Simulation summary

Calculations on orthorhombic Ba2NiPrSe5 [Cmc2_1, orthorhombic] with PBE yield an average volume per atom of 30.8 Å^3/atom.
Calculations on tetragonal O7RuSr3Zr [I4mm, tetragonal] with r2SCAN yield an average volume per atom of 14.1 Å^3/atom.
Calculations on ilmenite-type magnesium metasilicate (-2% (0001) biaxial strain) with PET-OMat-S (machine-learned potential) yield an average volume per atom of 8.8 Å^3/atom. In the lab, unstrained MgSiO3 (R-3) shows a volume of 8.75 Å³/atom (diffraction).
With WC, we obtain for hexagonal CrGe3La [P6_3/mmc, hexagonal] an average volume per atom of 18.5 Å^3/atom. In experiments on it, the volume is 19.20 Å³/atom (295 K, diffraction).
Calculations on cubic zirconium(IV) silicate (ZrSiO4) [F-43m, cubic] with SevenNet-0 (machine-learned potential) yield an average volume per atom of 24.0 Å^3/atom. When ZrSiO4 (I41/amd) is measured, the volume is 10.93 Å³/atom (diffraction).
Calculations on trigonal lithium metathioborate (LiBS2) [P3m1, trigonal] (-1% uniaxial strain parallel to [0001]) with SevenNet-l3i5 (machine-learned potential) yield an average volume per atom of 14.9 Å^3/atom.
With PBE, we obtain for hexagonal CHfRu [P-62m, hexagonal] an average volume per atom of 12.5 Å^3/atom.
With PBEsol, we obtain for tetragonal GeIn4La3 [I4/mcm, tetragonal] (+0.75% (110) biaxial strain) an average volume per atom of 27.5 Å^3/atom.